Calculated properties

r²SCAN+rVV10 run on cubic ytterbium telluride (YbTe) (Fm-3m, #225) finished: mean atomic volume = 30.2 Å3/atom; vs measured: volume = 32.31 Å³/atom (diffraction)
r2SCAN run on orthorhombic magnesium nickel silicide (Mg4NiSi) (Cmce, #64) finished: mean atomic volume = 19.8 Å3/atom
r2SCAN run on BaZn2Ga2 (I4/mmm), no spin finished: mean atomic volume = 21.9 Å3/atom
vdW-DF-cx run on triclinic ordered ReSe0.5S1.5 (P-1, #2) finished: mean atomic volume = 18.7 Å3/atom
r2SCAN run on BaPb3Dy2Ta2O12 (R3) finished: mean atomic volume = 14.8 Å3/atom
r²SCAN+rVV10 run on monoclinic Sn3TeSe2 (P21/c, #14) finished: mean atomic volume = 29.1 Å3/atom
r2SCAN run on cubic rubidium bismuth oxide (RbBiO3) (Fd-3m, #227) finished: mean atomic volume = 17.2 Å3/atom
r2SCAN run on W4FeB4 (Immm) finished: mean atomic volume = 10.5 Å3/atom
r²SCAN+rVV10 run on W2TeSe3 (P3m1) finished: mean atomic volume = 21.8 Å3/atom
r2SCAN run on orthorhombic lanthanum ruthenium iridium boride (La3Ru4Ir4B6) (Fmmm, #69) finished: mean atomic volume = 14.1 Å3/atom
r²SCAN+rVV10 run on monoclinic Si3As4O12 (C2, #5) finished: mean atomic volume = 14.4 Å3/atom
r²SCAN+rVV10 run on rhombohedral Ca4GeTe5 (R-3m, #166) finished: mean atomic volume = 30.9 Å3/atom